Computed values

Sr$_3$NiTa$_2$O$_9$ in #164; DFT (r2SCAN); largest spin moment on one atom 1.700 μB
Sn3SSe2 in Cmmm; PET-MAD-S 1.6 (machine-learned potential); volume 26.6 Å³ per atom
Ru$_2$Co$_3$Ni$_3$ in #99; DFT (PBE); density of states within about 0.2 eV of the Fermi level 1.538 states/eV per atom; spin polarisation near the Fermi level -6.29 %; largest spin moment on one atom 1.191 μB
cubic BaTiO3 in Pm-3m; WC (remark: doubtful); hole mass (harmonic mean over directions) 1.156 m_e
SRO (SrRuO$_3$) in #140, +1% uniaxial strain along [110]; DFT (PBE); volume 12.5 Å³ per atom [measured: unstrained SrRuO3 (Pnma): volume 12.08 Å³/atom (diffraction)]
rock salt vanadium nitride; DFT (PBE); density 6.186 g/cm³; mean distance to the nearest neighbour 2.058 Å; lattice constant a 4.116 Å; mean distance from the V site to its 6 nearest neighbours 2.058 Å [measured: density 6 g/cm³, a = 4.14 Å (cF8)]
zinc telluride (ZnTe) in #216; hybrid DFT (HSE06); calculated smallest direct gap 2.289 eV [measured: band gap 2.3 eV (bulk)]
NaLaTa$_2$O$_6$ in #123, +1% biaxial strain in the (110) plane; PET-OMAD-S (machine-learned potential); volume 12.8 Å³ per atom
MgCrPBr in Pmm2; DFT (PBEsol); density of states within about 0.2 eV of the Fermi level 0.403 states/eV per atom; mean Fermi velocity 2.806 10⁵ m/s; spin polarisation near the Fermi level 100 %; largest spin moment on one atom 3.531 μB
hexagonal iron germanide in #191; DFT (PBE); density of states within about 0.2 eV of the Fermi level 0.789 states/eV per atom; spin polarisation near the Fermi level -49.34 %; largest spin moment on one atom 1.406 μB [measured: ordered moment 1.67 μB (hexagonal, for Fe, 4.2 K)]
In3GaP4 in Pmm2; MACE-MPA-0 (machine-learned potential); shear modulus (Hill average) 31.22 GPa; Young's modulus (Hill average) 81.59 GPa; Poisson's ratio (Hill average) 0.306; Vickers hardness (empirical estimate) 4.715 GPa; longitudinal speed of sound in a polycrystal 5.028 km/s; transverse speed of sound in a polycrystal 2.656 km/s
In$_6$O in #166; DFT (r2SCAN); density of states within about 0.4 eV of the Fermi level 0.297 states/eV per atom
ordered PtCoGe$_{0.5}$Si$_{1.5}$ in #6; PET-OMat-S (machine-learned potential); formation energy -0.54 eV per atom
CdI2-type hafnium diselenide; hybrid DFT (HSE06); calculated smallest direct gap 2.164 eV [measured: smallest direct gap 2.02 eV (1T, reflectivity)]
ordered In$_{0.125}$Ga$_{0.625}$Al$_{0.25}$N in #119, -0.5% biaxial strain in the (001) plane; MACE-MPA-0+D3(BJ) (machine-learned potential); energy relative to the unstrained cell 0.415 meV/atom; mean in-plane stress, positive in tension -1.101 GPa
Ni$_3$Zn$_3$GaSb in #38, at 4 GPa; SevenNet-l3i5 (machine-learned potential); volume 13.7 Å³ per atom
Ta$_4$CN$_3$ in #221; SevenNet-l3i5 (machine-learned potential); volume 10.9 Å³ per atom
A15 Nb$_3$Au, -2% uniaxial strain along [111]; PET-OMAD-S (machine-learned potential); volume 17.3 Å³ per atom [measured: unstrained Nb3Au (Pm-3n): volume 17.73 Å³/atom (diffraction)]
ReVS2Se2 in P-6m2, #187; rev-vdW-DF2; volume 18.9 Å³ per atom
sodium lanthanum titanate (NaLaTi$_2$O$_6$) in #123; DFT (PBEsol); volume 11.6 Å³ per atom
lead tetrafluoride (PbF$_4$) in #139; GW (G0W0@PBE); calculated band gap 3.88 eV
NaSbN$_2$ in #166; rSCAN; calculated band gap 2.12 eV
YNiAl in #189; DFT (PBEsol); formation energy -0.61 eV per atom
Mg$_3$Zn$_3$S$_5$Te in #156; DFT (PBE); formation energy -1.01 eV per atom